Calculated properties

[DFT-PBEsol] CdSc3C (space group Pm-3m): bulk modulus = 100 GPa
[EV93] CsHSe (space group P21/m): reciprocal of the direction-averaged inverse hole effective mass = 1.224 m_e
[DFT-PBEsol] BeInAlSe3S (space group P1): average high-frequency dielectric constant = 6.777, orientationally averaged refractive index in the long-wavelength limit = 2.603
[DFT-r2SCAN] Mg6AlSn (space group Amm2): calculated density = 2.792 g/cc, mean nearest-neighbour (NN) spacing = 3.083 Å
[r2SCAN0] SrPbSe2 (space group P4/mmm): calculated smallest valence-to-conduction band gap at the same k-point = 2.184 eV
[DFT-r2SCAN] Cd3SnSe4 (space group I-42m) (remark: doubtful): CBM effective mass = 0.80 m_e
[HISS] RuB2 (space group Pmmn), sheared by +1.5% between the [001] and [100] axes (remark: without LO-TO splitting): highest optical phonon frequency at Γ = 878 cm^-1
[DFT-HSE06] K2ZnPbO4 (space group P2/m), in the K2CdPbO4 lattice: mean nearest-neighbour (NN) spacing = 2.344 Å, mean bond length between the Zn site and its 6 nearest neighbours = 2.274 Å
[DFT (LDA)] PdNiSn4 (space group P4/mmm), at p = 6 GPa: density of states within about 0.2 eV of the Fermi energy = 0.386 states/eV per atom
[DFT-HSE06] Ti2ZnPb (space group P4/mmm), in the Ti2ZnGa lattice (remark: without LO-TO splitting): highest optical phonon frequency at Γ = 345 cm^-1
[DFT-PBEsol] Fr2PI4Br (space group I4mm): bulk modulus = 8 GPa
[PBEsol+U] CdCo3O4 (space group R-3m) (remark: not the ground state): density of states within about 0.2 eV of the Fermi energy = 0.664 states/eV per atom, electron spin polarization in an energy window around E_F = -99.91 %, largest local magnetic moment (spin contribution) = 2.735 μB
[DFT-r2SCAN] CsSr2O6I (space group R-3): ΔH_f = -1.87 eV atom⁻¹
[DFT-HSE06] Ir2Ag5 (space group C2/m): cell volume per atom = 16.7 Å^3/atom
[DFT-HSE06] Ba2Zn4AlGaSn2 (space group Amm2): ΔH_f = -0.39 eV atom⁻¹
[MS1] MgLiCuSnSe4 (space group I-4): ΔH_f = -0.77 eV atom⁻¹
[DFT-PBEsol] TaTi2W3 (space group P4/mmm): calculated band gap = 0.00 eV
[GW (G0W0@PBEsol)] Sr2CaPbTe4 (space group P2/m): calculated band gap = 2.74 eV
[DFT-r2SCAN] BaSrAu4Ag2Zn4 (space group C2/m): ΔH_f = -0.44 eV atom⁻¹
[TPSSh] Cs2NaInH6 (space group Fm-3m), at p = 1.5 GPa: calculated band gap = 2.38 eV
[DFT-PBEsol] Bi2InTe4Cl (space group C2/m): mean interatomic distance between tellurium and its 3 nearest neighbouring atoms = 2.989 Å
[DFT-r2SCAN] LiTcF6 (space group Fm-3m): ΔH_f = -2.44 eV atom⁻¹
[r2SCAN+rVV10] FeSi2 (space group Fm-3m), +1% biaxial strain in the (111) plane: density of states within about 0.2 eV of the Fermi energy = 0.841 states/eV per atom, mean Fermi velocity ⟨v_F⟩ = 4.204 10⁵ m/s, strain energy = 1.772 meV per atom, half-trace of the in-plane stress tensor (compression negative) = 2.292 GPa
[PBEsol+D3(BJ)] 3R-AgAlO2: calculated band gap = 1.44 eV; vs experiment: band gap = 3.2 eV (3-layer polytype, powder, diffuse reflectance)
[DFT-r2SCAN] KBaBiWO6 (space group F-43m): calculated density = 7.185 g/cc, mean nearest-neighbour (NN) spacing = 2.184 Å, unit-cell edge length a = 8.504 Å, mean bond length between the Bi site and its 6 nearest neighbours = 2.324 Å
[DFT-r2SCAN] Ti4ZrN4 (space group I4/m) (remark: without LO-TO splitting): highest optical phonon frequency at Γ = 567 cm^-1
[DFT-r2SCAN] Ru2CuAl3 (space group Cmmm), on the lattice of Ru2AuAl3: density of states within about 0.2 eV of the Fermi energy = 0.321 states/eV per atom
[r2SCAN+rVV10] MoW2Co (space group Ama2): density of states within about 0.4 eV of the Fermi energy = 0.771 states/eV per atom, electron spin polarization in an energy window around E_F = -20.63 %, largest local magnetic moment (spin contribution) = 1.659 μB, mixing enthalpy with respect to Pm-3n Mo3Co and Pm-3n W3Co = -2.581 meV per atom
[vdW-DF2] HfRuSb (space group F-43m): cell volume per atom = 22.6 Å^3/atom
[GAM] Pb2AlTaO6 (space group Fm-3m), at 1.5 GPa: cell volume per atom = 12.5 Å^3/atom
[DFT-PBEsol] Ba2Ca2O2SeTe (space group P3m1): bulk modulus = 44 GPa
[GAM] 2H delafossite CuAlO2: ΔH_f = -1.61 eV atom⁻¹